DFT results

When an isolated sheet of Ge4H (H → Cl in the outermost H layer) is calculated with revPBE+D3(BJ), the electron affinity is 5.78 eV. We ran r²SCAN+rVV10 on a sheet of Janus PtSSe in P3m1 (1 layer) (remark: doubtful) and found that its electron affinity is 4.19 eV. We ran PBEsol+D3(BJ) on the (10-10) wurtzite carborundum surface (H-passivated thin film, t = 10.7 Å) and found that its electron affinity is 2.31 eV. We ran HSE06 on a (110) slab of zinc tin antimonide (ZnSnSb2) in I-42d, #122 (slab thickness = 4.5 Å) and found that its electron affinity is 4.15 eV. When the (110) chalcopyrite zinc tin diphosphide surface in I-42d, #122 (slab thickness = 4.0 Å) is calculated with GGA-PBEsol, the electron affinity is 4.29 eV. In experiments on ZnSnP2 (chalcopyrite, I-42d), the electron affinity is 4.25 eV. We ran LDA on an isolated sheet of CuTe2Cl in P21/c, #14 (3 layers thick) and found that its electron affinity is 4.70 eV. When the (11-20) AlInO3 surface in R3c, #161 (slab thickness = 7.7 Å) is calculated with LDA, the electron affinity is 5.25 eV. When the (100) orthorhombic zinc germanium dinitride surface in Pna21, #33 (slab thickness = 10.9 Å) is calculated with HSE06@PBE, the electron affinity is 4.17 eV. We ran PBE+D4 on the (110) chalcopyrite copper indium selenide surface in I-42d, #122 (slab thickness = 6.2 Å) and found that its electron affinity is 4.28 eV. As measured, CuInSe2 (chalcopyrite, I-42d) has an electron affinity of 4.6 eV (300 K). We ran HSE06 on an isolated sheet of CrSiTeS2 (remark: not the ground state) and found that its electron affinity is 4.26 eV. We ran r²SCAN+rVV10 on a sheet of ZrSnS4 in P2/m (1 layer) and found that its electron affinity is 6.27 eV. When an isolated sheet of Sb2STe2 in R3m, #160 (2 layers thick) is calculated with r²SCAN+rVV10 (remark: doubtful), the electron affinity is 3.87 eV. When the (110) sphalerite zinc(II) selenide surface (slab thickness = 12.0 Å) is calculated with GGA-PBEsol, the electron affinity is 3.96 eV. In the lab, it shows an electron affinity of 4.12 eV ((110) face, photoemission ionisation energy minus band gap). We ran vdW-DF-cx on the (010) ordered GaAs0.5Sb0.5 surface in Pmc21, #26 (slab thickness = 21.9 Å) and found that its electron affinity is 4.31 eV. We ran PBE+D3(BJ) on an isolated sheet of ScSbSeTe2 in R3m, #160 (1 layer thick) (remark: doubtful) and found that its electron affinity is 4.84 eV. We ran r²SCAN+SOC on the (110) ordered Sc0.5In0.5N surface in P4/mmm, #123 (slab thickness = 9.2 Å) and found that its electron affinity is 3.65 eV.